Computed values

Formula & Case & experiment & Method & Volume per atom [Å^3/atom] \\
\hline
8H-ZnS & biaxially strained by +0.5% in the (10$\bar{1}$0) plane & unstrained ZnS (8-layer polytype, P63mc): volume 19.71 Å³/atom (diffraction) & PET-MAD-S 1.6 (machine-learned potential) & 19.7 \\